{"compound": "In2GaAlSb4", "space_group": "P3m1", "method": "MACE-MPA-0 (machine-learned potential)", "formation energy [eV/atom]": -0.13}
{"compound": "ScSbTe3", "space_group": "P2/m", "method": "PET-OMAD-S+D3(BJ) (machine-learned potential)", "volume [Å³/atom]": 28.4}
{"compound": "VNbO4", "space_group": "I4_1md", "system": "(110) surface, 9.4 Å film", "method": "PBE", "net magnetic moment [μB/atom]": 0.33}
{"compound": "zirconium titanate", "space_group": "Pmc2_1", "system": "neutral point defect Ti_i, 24-atom cell", "method": "r2SCANh", "calculated widest gap near the Fermi level [eV]": 2.811, "calculated gap between filled and empty levels [eV]": 0.824, "net spin moment of the cell [μB]": 2, "largest spin moment on one atom [μB]": 0.665, "lab value": "undoped ZrTiO4 (alloy, Pbcn): band gap 3.65 eV (diffuse reflectance at room temperature)"}
{"compound": "indium(III) nitride", "space_group": "F-43m", "system": "point defect Ge_In, 1 in 16", "method": "PBE", "remark": "doubtful", "substitution energy [eV]": -0.43}
{"compound": "anatase titania", "space_group": "I4_1/amd", "method": "r2SCAN", "volume [Å³/atom]": 11.4, "lab value": "volume 11.17 Å³/atom (diffraction)"}
{"compound": "MgCdZn2Te4", "space_group": "Cm", "method": "PBE", "shortest distance between two atoms [Å]": 2.679}
{"compound": "NaLiTaNbO6", "space_group": "R3", "method": "r2SCAN+rVV10", "remark": "doubtful", "mean electron effective mass [m_e]": 2.21}
{"compound": "double perovskite Cs2AgInF6", "system": "(110) surface, 6.4 Å film", "method": "PBEsol", "surface energy [J/m2]": 0.29}
{"compound": "HfSiC2", "space_group": "R3m", "system": "point defect As_C (next to 1 Hf and 3 Si), 1 in 14", "method": "LDA", "substitution energy [eV]": -0.49}
{"compound": "PtNi2", "space_group": "Immm", "system": "(001) surface, 7.7 Å film", "method": "PBEsol", "mean distance to the nearest neighbour [Å]": 2.483, "distance between the film's outermost nuclei [Å]": 6.169, "shortest distance between two atoms [Å]": 2.482}
{"compound": "PtNiSi2", "space_group": "Pmn2_1", "system": "(100) surface, 5.2 Å film", "method": "r2SCAN+rVV10", "work function [eV]": 4.82}